SC16 aluminium arsenide by DFT-HSE06 → calculated band gap E_g 0.99 eV [experiment: AlAs (F-43m): band gap = 2.16 eV]
GaB3N2P2 (Amm2, No. 38) by PET-MAD-S 1.6 (machine-learned potential) → shear modulus (VRH average) 72.78 GPa, polycrystalline Young's modulus (Hill) 191.1 GPa
Co2GaSn (P4/mmm, No. 123) by DFT (LDA) (remark: doubtful: it includes the strain energy of another functional's geometry) → ΔH_f 0.04 eV atom⁻¹
tetragonal WO3 (P4/ncc), +3% biaxial strain in the (100) plane by DFT-PBE (remark: doubtful) → m_e* 0.25 m_e [experiment: unstrained WO3 (P21/c): electron mass = 0.9 m_e (298 K, approximate value)]
B2NP (Pmm2, No. 25), at 1.5 GPa by PBE+D3(BJ) → volume 11.5 Å^3/atom
1T-hafnium(IV) selenide (P-3m1, No. 164) by r2SCAN+rVV10 → volume 25.2 Å^3/atom
BaSrHf2O6 (P4/mmm), -1.5% biaxial strain in the (001) plane by DFT-PBEsol → lattice parameter a 5.759 Å, unit-cell parameter c 4.161 Å, density ρ 8.156 g cm⁻³, average nearest-neighbour interatomic distance 2.214 Å, d_min(Sr–first shell) 2.880 Å, distance from Sr to its farthest first-shell neighbor 2.894 Å
BaCaZr2O6 (Pmm2, No. 25) by DFT-PBEsol → m_e* 0.66 m_e
GaAl2N3 (Cm), -0.5% biaxial strain in the (001) plane by MACE-MPA-0 (machine-learned potential) → volume 11.0 Å^3/atom
WVO4 (Cmmm, No. 65), -2.4% uniaxial strain along [100] by WC → volume 10.4 Å^3/atom
SrMnPb2 (I4/mmm, No. 139) by PET-OMat-S (machine-learned potential) (remark: not the ground state; without LO-TO splitting) → highest phonon wavenumber at q = 0 (without LO–TO splitting) 170 cm⁻¹
Re2Cr (P-3m1, No. 164) by DFT (LDA) → mean density of states in a window of roughly ±0.2 eV centred on E_F 1.058 states/eV per atom